Pd3In (Pm-3m), Fe_Pd center, 1 of 24 replaced / PBEsol / density of states within about 0.4 eV of the Fermi energy: 0.688 states/eV per atom / spin polarization around the Fermi energy: -14.70 % / total magnetic moment per cell: 4.662 μB / highest spin moment of any atom: 3.306 μB
Sc5BiSb3Te (Cm) / PBEsol / density of states within about 0.4 eV of the Fermi energy: 0.323 states/eV per atom / alloy formation enthalpy from the I4/m parent compounds Sc5Bi4Te and Sc5Sb4Te: 0.943 meV atom⁻¹
ZrPo (P63/mmc), (10-10) surface, 6.5 Å film / r²SCAN / work function φ: 3.64 eV
CaLa2SnN (P2/m), C_N center, 1 of 6 replaced / MACE-MPA-0 (machine-learned potential) / ΔE_sub: 2.52 eV
BaPtGaSnGe (Aem2) / optB88-vdW / atomic volume: 24.5 Å³/atom
SrSiV2O8 (P-3) / HSE06 / hole conductivity effective mass (directional harmonic mean): 1.726 m₀
Sr5N2SeS (Cm) / PBEsol / aggregate compressional wave velocity VP: 4.393 km s⁻¹ / transverse elastic wave velocity in the polycrystal: 2.383 km s⁻¹ / elastic-constant Debye temperature TD: 270.1 K
FeRh2S4 (Fd-3m) / r²SCAN / a: 9.601 angstrom / density ρ: 5.853 g/cc / ⟨dNN⟩: 2.185 angstrom / average distance from Fe to its 4 nearest neighbors: 2.106 angstrom [expt.: a = 9.8 Å (spinel, impure sample)]
SrZrPt2 (P4/mmm), (110) slab, t_film = 12.0 Å / r²SCAN / work function φ: 2.93 eV
Na4LiI5 (R-3m) / DD-r²SCANH / theoretical widest band gap in the vicinity of the Fermi level: 6.012 eV / theoretical E_LUMO − E_HOMO: 6.012 eV
InAl5N6 (P3m1), C_N center (site 2 of 6), dopant: C, 16.7% / PBEsol / a: 3.177 angstrom / lattice parameter c: 15.84 angstrom / mean dopant–neighbour distance over the 4 closest atoms: 2.001 angstrom / volumetric strain based on volume per atom: 2.588 %
MgLaAgSi2 (I-4m2) / HSE06 / density of states within about 0.2 eV of the Fermi energy: 0.356 states/eV per atom
Ca2MgZn3 (P63/mmc), Ag substituting for Mg, 1 in 6 / HSE06 / ΔE_sub: -0.27 eV
SrTiSn3 (P63/mmc), (11-20) slab, t_film = 10.4 Å / r²SCAN+SOC (remark: doubtful: it includes the strain energy of another functional's geometry) / surface energy per unit area: 0.97 J/m²
monoclinic AlNbO4 (C2/m) / PBEsol / hole conductivity effective mass (directional harmonic mean): 2.817 m₀
Ag2SeS3Ta2O14 (Pm) / rev-vdW-DF2 / alloy formation enthalpy from the Cmcm parent compounds AgSe2TaO7 and AgS2TaO7: 1.258 meV atom⁻¹
MgIrP (Pnma), H_i^{0} center, supercell size: 24 atoms, reference: pure elements / vdW-DF-cx (remark: doubtful: it includes the strain energy of another functional's geometry) / E_form: 0.67 eV
SrInClBr2 (P21/m), (010) slab, t_film = 11.8 Å / HSE06 / ⟨dNN⟩: 2.982 angstrom / distance between the top and bottom atomic planes of the slab: 10.55 angstrom / minimum nearest-neighbour distance: 2.847 angstrom
CaIrO3-type MgGeO3, Au_Mg center, 1 of 6 replaced / HSE06 / theoretical widest band gap in the vicinity of the Fermi level: 2.293 eV / theoretical E_LUMO − E_HOMO: 2.293 eV / total magnetic moment per cell: 1 μB / highest spin moment of any atom: 0.556 μB [expt.: undoped MgGeO3 (Pbca): optical gap 5.68 eV (polycrystal, 295 K, diffuse reflectance)]
MgCu9Sn2 (C2/m), Cu_Sn^{0} center, supercell size: 36 atoms, reference: pure elements / PBEsol / E_form: 0.62 eV
Sc3TiNi3Pd (C2/c) / PET-OMat-S (machine-learned potential) / bulk elastic modulus: 114 GPa
V8O19N (P1) / LDA / highest spin moment of any atom: 0.796 μB
BeP2 (C2/c) / HSE06 / theoretical widest band gap in the vicinity of the Fermi level: 1.599 eV / theoretical E_LUMO − E_HOMO: 1.599 eV
ZrTi2WN2 (Amm2) / r²SCAN / atomic volume: 13.1 Å³/atom
Rh2B (Pnnm), (001) surface, 4.7 Å film / HSE06 / work function φ: 5.15 eV
Cd8Se3Te5 (Cm) / DD-PBE0 / theoretical widest band gap in the vicinity of the Fermi level: 1.050 eV / theoretical E_LUMO − E_HOMO: 1.050 eV
HfMoSn3Se10 (Cm), freestanding sheet, N = 2 layers / rev-vdW-DF2 / density of states within about 0.2 eV of the Fermi energy: 0.295 states/eV per atom
Ga3Al5P5As3 (Cm), Va_P^{0} center (site 4 of 5), supercell size: 32 atoms, reference: pure elements / PBEsol+D3(BJ) (remark: doubtful: it includes the strain energy of another functional's geometry) / E_form: 4.09 eV
In (P63/m), (10-10) slab, t_film = 10.1 Å / r²SCAN (remark: doubtful) / work function φ: 3.96 eV [expt.: In (I4/mmm): work function 4.09 eV (polycrystal, photoelectric effect)]
Mg2TiO4 (Pbam), neutral Mg-on-Ti antisite, 28-atom cell / r²SCAN+D3(BJ) / theoretical widest band gap in the vicinity of the Fermi level: 2.695 eV / theoretical E_LUMO − E_HOMO: 0.000 eV
chalcopyrite ZnSnAs2, Pt_Zn center, 1 of 8 replaced / PBEsol (remark: doubtful) / ΔE_sub: 0.64 eV
Cr2AlC (R3m), (11-20) slab, t_film = 7.0 Å / HISS (remark: doubtful: it includes the strain energy of another functional's geometry) / surface energy per unit area: 0.26 J/m²